With PBEsol, we obtain for Zn2PdMgTi8 (I4/mmm) a bulk modulus K of 117 GPa.
With r2SCAN, we obtain for Ni3AgSn2Sb (Cm) (+1.5% biaxial strain in the (100) plane) a volume per atom of 17.5 A^3/atom.
Calculations on 4H-ZnSe (initial structure: P63mc, variant 2) with HSE06 (remark: doubtful: it includes the strain energy of another functional's geometry) yield an energy relative to the P63mc (form 1) phase of 1.18 meV/atom.
Calculations on Co4N (Pm-3m) ((001) biaxial strain, ε = +2.25%) with PBEsol yield a total magnetic moment per atom of 1.26 Bohr magnetons per atom.
With PBEsol+D3(BJ), we obtain for C2ClNO (P-1) (0.5 GPa) a computed bandgap of 2.70 eV.
Calculations on As4S3 (R-3m) with r2SCAN+D3(BJ) yield a volume per atom of 21.4 A^3/atom. In experiments on As4S3 (Pnma), the volume is 26.28 Å³/atom (diffraction).
With PBEsol, we obtain for NiInLi2F8 (Cmmm) a total magnetic moment per atom of 0.08 Bohr magnetons per atom.
With r2SCAN, we obtain for ZrSeTe (I212121) (+0.5% uniaxial strain along [010]) a volume per atom of 38.1 A^3/atom.
With MACE-MPA-0+D3(BJ) (machine-learned potential), we obtain for ScSeCl (Pmmn) a bulk modulus K of 37 GPa.
With r2SCAN, we obtain for rocksalt HfN a polycrystalline transverse sound velocity of 3.549 km/s and a Debye temperature Θ_D from the average sound velocity of 518.2 K. When it is measured, the Debye temperature is 291 K (NaCl type, 298 K, diffraction, X-ray Debye-Waller factors).
Calculations on Re2LaB2 (I4/mmm) with HSE06 yield an average DOS within approximately ±0.2 eV of the Fermi level of 0.319 states/eV per atom.
Calculations on Y3Co (Cmcm) with PBEsol yield an average DOS within approximately ±0.2 eV of the Fermi level of 1.350 states/eV per atom.
With HSEsol, we obtain for RhPt8 (I4/mmm) (-0.75% uniaxial strain along [001]) an average DOS within approximately ±0.2 eV of the Fermi level of 1.444 states/eV per atom.
With rVV10, we obtain for Nb2ZnSe6 (C2/m) a mass density of 5.678 g/cm^3, an average nearest-neighbor distance of 2.582 Å, a unit-cell edge length a of 12.84 Å, a unit-cell parameter b of 3.437 Å, a lattice constant c of 10.69 Å and a conventional unit-cell parameter β of 115.9 °.
With r2SCAN, we obtain for ordered Mg0.5Zn0.5S (R3m) a computed bandgap of 3.01 eV.
With PET-OMat-S (machine-learned potential), we obtain for Co6Pd (C2/m) a Voigt–Reuss–Hill shear modulus of 84.06 GPa, a VRH Young's modulus of 216.6 GPa, a ν (Hill average) of 0.288, a polycrystalline longitudinal elastic wave velocity v_l of 5.476 km/s, a polycrystalline transverse sound velocity of 2.987 km/s and a Debye temperature Θ_D from the average sound velocity of 438.4 K.
Calculations on SiW2AlC2 (P6_3/mmc) with SevenNet-l3i5 (machine-learned potential) yield a bulk modulus K of 279 GPa.
Calculations on Sn4LaCa (F-43m) with PBEsol+D3(BJ) (remark: doubtful: it includes the strain energy of another functional's geometry) yield a formation energy per atom of -0.53 eV atom⁻¹.
With AM05, we obtain for NbTi2SiGe5 (C2) (8 GPa) an average DOS within approximately ±0.2 eV of the Fermi level of 0.317 states/eV per atom.
With AM05, we obtain for NbMo (Pm-3m) (-3% uniaxial strain along [110]) a softest optical mode frequency at q = 0 (negative if unstable) of 256.5 cm-1.
Calculations on ZnPb2SSe2 (Cmc2_1) with r2SCAN yield a mass density of 6.677 g/cm^3, an average nearest-neighbor distance of 2.524 Å, a unit-cell edge length a of 16.76 Å, a unit-cell parameter b of 6.338 Å, a lattice constant c of 6.271 Å and an average of the 4 shortest interatomic distances from the Pb site of 2.986 Å.
With PET-OMAD-S (machine-learned potential), we obtain for NaHSe (P2_1/m) ([001], [010] shear strain component = +2.25%) a strain energy per atom of 0.086 meV/atom and a τ of 0.054 GPa.
Calculations on WHfO4 (P4/nmm) with r2SCAN yield a unit-cell edge length a of 3.548 Å, a lattice constant c of 9.793 Å, a mass density of 11.48 g/cm^3, an average nearest-neighbor distance of 2.148 Å, a shortest O–neighbor distance in the first coordination shell of 2.135 Å and a longest center-to-vertex distance in the O coordination polyhedron of 2.520 Å.
Calculations on AgPd2Zn (P4/mmm) (started as Cmmm) with r2SCAN+SOC yield an average DOS within approximately ±0.2 eV of the Fermi level of 0.191 states/eV per atom, a Fermi velocity averaged over the Fermi surface of 7.701 10⁵ m/s and a structural energy difference relative to the Fm-3m form of 10.83 meV/atom.
With rev-vdW-DF2, we obtain for ZrVS2Se2 (P-3m1) a formation energy per atom of -1.18 eV atom⁻¹.
With HSE06, we obtain for ordered Hf0.8Zr0.2S1.6Te0.4 (P3m1) (remark: doubtful: it includes the strain energy of another functional's geometry) a formation energy per atom of -1.58 eV atom⁻¹.
With vdW-DF-cx, we obtain for Ag5Pt3 (R-3m) a computed bandgap of 0.00 eV.
Calculations on YIn2AlP4 (I4/mmm) with PBEsol yield an average DOS within approximately ±0.2 eV of the Fermi level of 0.317 states/eV per atom.
Calculations on LiSr2AgP2 (P-6m2) with SOGGA11 yield a bulk modulus K of 46 GPa.
Calculations on AgAlHBr3 (P1) with BLYP (remark: doubtful: it includes the strain energy of another functional's geometry) yield a formation energy per atom of -0.78 eV atom⁻¹.
Calculations on Ag5Mn2Sb (I4mm) with r2SCAN+rVV10 yield an average DOS within approximately ±0.2 eV of the Fermi level of 0.387 states/eV per atom and a maximum site-projected spin moment of 4.399 μ_B.
Calculations on Zn2Cd5Se7 (R3m) with r2SCAN yield a unit-cell edge length a of 4.235 Å, a lattice constant c of 73.24 Å, a mass density of 5.454 g/cm^3 and an average nearest-neighbor distance of 2.568 Å.